tetragonal ZnCdMg2Te4 (I-42m, tetragonal) / DFT (PBEsol) / volume per atom 32.2 Å³/atom
cubic CuCo7 (Fm-3m, cubic) / BEEF-vdW / volume per atom 11.2 Å³/atom
trigonal ZnAsP (P3m1, trigonal) / DFT (PBEsol) / volume per atom 17.0 Å³/atom
tetragonal Pd6ScSb (P4/mmm, tetragonal), (100)-plane biaxial strain: +1.2% / SevenNet-l3i5 (machine-learned potential) / volume per atom 16.7 Å³/atom
cubic metallic lithium (Im-3m, cubic) / DFT (LDA) / volume per atom 18.8 Å³/atom [measured: volume = 21.05 Å³/atom (20 K, diffraction)]
triclinic C10H12P2O4 (P-1, triclinic) / r2SCAN+D3(BJ) / volume per atom 10.5 Å³/atom
cubic WCrPb2O6 (Fm-3m, cubic), +0.8% strain applied along the [110] axis / CHGNet 0.3.0 (machine-learned potential) / volume per atom 13.1 Å³/atom
rhombohedral Hg3CdS3Se (R3m, rhombohedral) / DFT (r2SCAN) / volume per atom 21.6 Å³/atom
tetragonal Al5NiTaTi (P4/mmm, tetragonal) / HSE12 (remark: doubtful) / volume per atom 15.3 Å³/atom
orthorhombic RuMnLaP2 (F222, orthorhombic) / DFT (PBEsol) / volume per atom 16.1 Å³/atom
cubic Cu4AuGd (F-43m, cubic) / MACE-MPA-0 (machine-learned potential) / volume per atom 15.4 Å³/atom
trigonal Ga2NSb (P3m1, trigonal) / DFT (PBEsol) / volume per atom 18.6 Å³/atom
rhombohedral BiHf2N (R3m, rhombohedral) / vdW-DF2 / volume per atom 19.2 Å³/atom
trigonal NiPt2Ti3Ge3 (P3m1, trigonal) / hybrid DFT (HSE06) / volume per atom 16.5 Å³/atom
orthorhombic NiZr2Si (Amm2, orthorhombic) / DFT (r2SCAN) / volume per atom 17.4 Å³/atom
tetragonal ordered GeS0.4Se0.6 (I4/mmm, tetragonal) / PET-MAD-S 1.6 (machine-learned potential) / volume per atom 21.5 Å³/atom
orthorhombic NbKS3 (Amm2, orthorhombic) / PET-OMAD-S (machine-learned potential) / volume per atom 23.0 Å³/atom
trigonal Ni6PdSi4 (P3m1, trigonal) / DFT (PBEsol) / volume per atom 11.8 Å³/atom
rhombohedral VLiSe2 (R3m, rhombohedral), (0001)-plane biaxial strain: -0.75% / hybrid DFT (HSE06) / volume per atom 16.4 Å³/atom
orthorhombic SnPd, +1.5% strain applied along the [100] axis / DFT (r2SCAN) / volume per atom 19.6 Å³/atom [measured: unstrained SnPd (Pnma): volume = 18.74 Å³/atom (diffraction)]
trigonal CrLiCs2H6 (P-3m1, trigonal), ferromagnetic / SOGGA / volume per atom 16.1 Å³/atom
rhombohedral PbB2ZrO6 (R-3, rhombohedral), at a pressure of 12 GPa / PET-OMAD-S (machine-learned potential) / volume per atom 11.1 Å³/atom
ZrVW (Imma) / PET-MAD-S 1.6 (machine-learned potential) / volume per atom 17.6 Å³/atom
rhombohedral Hg2CdMgSe4 (R3m, rhombohedral), ordering with R3m symmetry, 20% of pairs unlike / hybrid DFT (HSE06) / volume per atom 28.6 Å³/atom
monoclinic YCO (C2/m, monoclinic) / optPBE-vdW / volume per atom 14.4 Å³/atom
trigonal Zn5CdTe6 (P3m1, trigonal) / PET-OMAD-S (machine-learned potential) / volume per atom 29.0 Å³/atom
KLaAs (Imm2), at 6 GPa / PET-MAD-S 1.6 (machine-learned potential) / volume per atom 27.1 Å³/atom
tetragonal Fe3Ta2Zr (P4/mmm, tetragonal), (001)-plane biaxial strain: +1.2% / DFT (PBEsol) / volume per atom 14.5 Å³/atom
tetragonal Pt2CoCr (P4/mmm, tetragonal), (001)-plane biaxial strain: +4.5% / hybrid DFT (HSE06) (remark: doubtful: the cells may be in different spin or electronic states, so their differences needn't come from the stated change) / volume per atom 14.8 Å³/atom [measured: unstrained Pt2CoCr (P4/mmm): volume = 13.66 Å³/atom (diffraction)]
tetragonal SnAgAu2 (P4/mmm, tetragonal) / DFT (PBEsol) / volume per atom 18.7 Å³/atom
NbO2 (P21/c) / hybrid DFT (HSE06) / volume per atom 11.6 Å³/atom [measured: NbO2 (I41/a): volume = 11.59 Å³/atom (diffraction)]
HfNbTaTiC4 (P-1), -2.4% biaxial strain in the (100) plane / hybrid DFT (HSE06) / volume per atom 10.7 Å³/atom